DFT results

With r2SCAN, we obtain for Pb2O3 [R-3] a volume of 18 Å³/atom. Measurements on Pb2O3 (P21/c) find a volume of 15.28 Å³/atom (diffraction).
Calculations on Na2CrO3 [Cmcm, no. 63] with r2SCAN+U yield a volume of 14 Å³/atom.
With HSE06, we obtain for Ag2BaSiTe4 [I-42m, no. 121] a calculated band gap of 0.8 eV.
With r2SCAN+U, we obtain for Fe3TiO6 [Cm, no. 8] a largest atomic moment of 3.90 μB, a magnetisation of 0.44 T and a lead of parallel spins over the best other order of -128 meV per magnetic atom.
Calculations on TlBiS2 (thallium bismuth disulfide) [Fd-3m, no. 227] with PBE yield a volume of 28 Å³/atom. Experiment gives TlBiS2 (R-3m) a volume of 26.59 Å³/atom (295 K, diffraction).
With r2SCAN, we obtain for Mg(OH)2·H2O [Cc] a density of 2.30 g/cm³, an energy above competing phases of 31 meV/atom and a cohesive energy of 3.98 eV/atom.
Calculations on CsLuHgTe3 [Cmcm, no. 63] with r2SCAN yield a volume of 37 Å³/atom.
With r2SCAN, we obtain for ZrNi3Au2 [P63mc, no. 186] (non-spin-polarized) a calculated band gap of 0.0 eV.
Calculations on Li2V2O5 [C2/m, no. 12] with r2SCAN (remark: the magnetic order is undecided) yield a magnetic moment of 0.2 μB/atom.
With GW (G0W0 from r2SCAN), we obtain for BaSrInTaO6 [I-4, no. 82] (start: r²SCAN) a calculated band gap of 6.4 eV.
Calculations on Ca3CoFe8O16 [R3m, no. 160] with HSE06 yield a calculated band gap of 2.5 eV.
Calculations on V3MoO6 [R3, no. 146] with r2SCAN+U yield a largest atomic moment of 1.61 μB, a magnetisation of 0.00 T and a lead of parallel spins over the best other order of -64 meV per magnetic atom.
Calculations on FeAu2Be [P4mm, no. 99] with PBE yield a volume of 14 Å³/atom.
With r2SCAN, we obtain for Nb4NiP [I422] a magnetic moment of 0.0 μB/atom.
With r2SCAN, we obtain for Cs2CuB2O5 [Cc, no. 9] a formation energy of -2.0 eV/atom.
With HSE06 under pressure (with r2SCAN's cells and pressures), we obtain for KAsO2 [Ibam] a least direct HSE06 gap's slope with the logarithm of the volume of 2.21 eV.
With r2SCAN+rVV10, we obtain for Li4NbO2F3 [P63/mmc, no. 194] a density of 4.05 g/cm³, an energy above competing phases of 5 meV/atom and a cohesive energy of 5.14 eV/atom.
With HSE06, we obtain for CsAsSO6 [Cmcm, no. 63] a calculated band gap of 5.0 eV.
Calculations on Cr2Fe3NiPt2 [Fmmm, no. 69] with r2SCAN yield a volume of 13 Å³/atom.
With PBEsol+DMFT at 600 K, we obtain for CsCoCl3 (cesium trichlorocobaltate(II)) [P63/mmc, no. 194] (double counting: following, kelvin: 600) a mean lasting moment of the Co atoms by DMFT of 2.9 μB.
With r2SCAN fit to orders, Monte Carlo, we obtain for RbIrTcF6 [F-43m, no. 216] (transition: Néel) a Néel temperature by the fit to orders of 77 K.
With r2SCAN, we obtain for AuCu3-type YIn3 [Pm-3m] a density of 7.33 g/cm³, an energy above competing phases of -98 meV/atom, a cohesive energy of 3.36 eV/atom and a states at Fermi level of 0.49 per eV per atom.
Calculations on CsPb2I5 [Cmmm, no. 65] with r2SCAN+rVV10 yield a formation energy of -1.0 eV/atom.
With r2SCAN, we obtain for ScZrN2 [I41/amd, no. 141] a formation energy of -2.1 eV/atom.
With HSE06, we obtain for FeMoI4Cl [C2/m, no. 12] a band gap by HSE06 of 2.70 eV.
Calculations on ThIF3 [P21/m, no. 11] with r2SCAN+rVV10 yield a calculated band gap of 2.5 eV.
Calculations on MgBe2Cl6 [Fdd2] with PBE yield a volume of 29 Å³/atom.
With r2SCAN, we obtain for natisite-type lithium titanosilicate a volume of 10 Å³/atom.
With r2SCAN+rVV10, we obtain for Cr2S2BrCl [Pmm2] a magnetic moment of 1.0 μB/atom.
Calculations on CsSmMgTe3 [Cmcm] with PBE (remark: 4f moments left out) yield a magnetic moment of 0.0 μB/atom.
Calculations on Y2MgCo4Zn [Pmm2, no. 25] with r2SCAN yield a formation energy of -0.2 eV/atom.
With r2SCAN+U, we obtain for Co2MnFe2TiO8 [C2/m, no. 12] a density of 4.95 g/cm³ and an energy above competing phases of 41 meV/atom.